Computed values

cattierite (cobalt disulphide) / vdW-DF3-opt2 / magnetic moment 0.32 μB per atom; vs lab value: net moment = 0.31 μB/atom (from the magnetisation, on a single crystal)
beta-manganese monosulfide (No. 216) / GGA-PBE (remark: in its own antiferromagnetic order) / magnetic moment 0.00 μB per atom
β-cobalt monoaluminide / HSEsol (remark: in its own antiferromagnetic order) / magnetic moment 0.00 μB per atom
HfRh (Pm-3m) / OFR2 / magnetic moment 0.00 μB per atom
Ni2SiO4 (Fd-3m) / r2SCAN+U (remark: in its own antiferromagnetic order) / magnetic moment 0.00 μB per atom
α-ZrCr2 / vdW-DF2 / magnetic moment 0.00 μB per atom
beta-iron monoboride (No. 62) / DFT-LDA / magnetic moment 0.53 μB per atom; vs lab value: saturation moment per atom = 0.56 μB (extrapolated to 0 K)
nichromite (nickel(II) chromite) / GGA-PBE / magnetic moment 0.57 μB per atom; vs lab value: saturation moment per atom = 0.0471 μB (spinel, 4 K)
AuBe5-type ZrNi5 (No. 216) / revPBE / magnetic moment 0.12 μB per atom
honeycomb lithium iridate / B3LYP / magnetic moment 0.00 μB per atom
BaIrO3 (Pm-3m) / r2SCANh / magnetic moment 0.20 μB per atom; vs lab value: BaIrO3 (9-layer polytype, C2/m): saturation moment per atom = 0.006 μB (5 K, magnetisation)
LaRu4P12 (Im-3) / revPBE+D3 / magnetic moment 0.00 μB per atom
intermetallic TaMn2 (No. 194) / revTPSS (remark: in its own antiferromagnetic order) / magnetic moment 0.00 μB per atom
M-type hexaferrite PbFe12O19 / BLYP / magnetic moment 0.62 μB per atom; vs lab value: saturation moment per atom = 0.581 μB (M-type hexagonal ferrite (magnetoplumbite), 0 K)
iron carbide Fe7C3 (No. 62) / r2SCAN+D4 / magnetic moment 1.49 μB per atom
gadolinium scandium sulfide GdScS3 (No. 62) / HSE (remark: in its own antiferromagnetic order) / magnetic moment 0.00 μB per atom
intermetallic MnNi (No. 123) / PBE0 / magnetic moment 2.50 μB per atom
cobalt(II) niobate (CoNb2O6) (No. 60) / r2SCANh / magnetic moment 0.33 μB per atom
pyrite-type ruthenium oxide / r2SCAN+D3 (remark: in its own antiferromagnetic order) / magnetic moment 0.00 μB per atom
C15 LuFe2 / GGA-PBEsol / magnetic moment 0.93 μB per atom; vs lab value: saturation moment per atom = 0.99 μB (4.2 K, saturation magnetization)
filled skutterudite CeFe4P12 (No. 204) / vdW-DF3-opt2 / magnetic moment 0.00 μB per atom
TiFe (Pm-3m) / B3LYP / magnetic moment 0.00 μB per atom
mullite-type Bi2Fe4O9 / r2SCAN+D4 (remark: in its own antiferromagnetic order) / magnetic moment 0.00 μB per atom
BiCu3O2(SeO3)2Cl (No. 59) / r²SCAN / magnetic moment 0.20 μB per atom
intermetallic Sc5Sn3 (No. 193) / AM05 / magnetic moment 0.00 μB per atom
C40 tantalum disilicide (No. 181) / r2SCANh / magnetic moment 0.00 μB per atom
molybdenum(III) bromide (MoBr3) (No. 59) / r2SCAN+rVV10 (remark: in its own antiferromagnetic order) / magnetic moment 0.00 μB per atom
cubic thallium manganese trichloride / r2SCAN+U+rVV10 (remark: in its own antiferromagnetic order) / magnetic moment 0.00 μB per atom
perovskite YTiO3 / vdW-DF2 / magnetic moment 0.20 μB per atom; vs lab value: saturation moment per atom = 0.166 μB (single crystal)
berthierite (FeSb2S4) / optB88-vdW / magnetic moment 0.00 μB per atom
nickel(II) tungstate (NiWO4) (No. 13) / AM05 (remark: in its own antiferromagnetic order) / magnetic moment 0.00 μB per atom
EuCdGeSe4 (No. 40) / LAK (remark: in its own antiferromagnetic order) / magnetic moment 0.00 μB per atom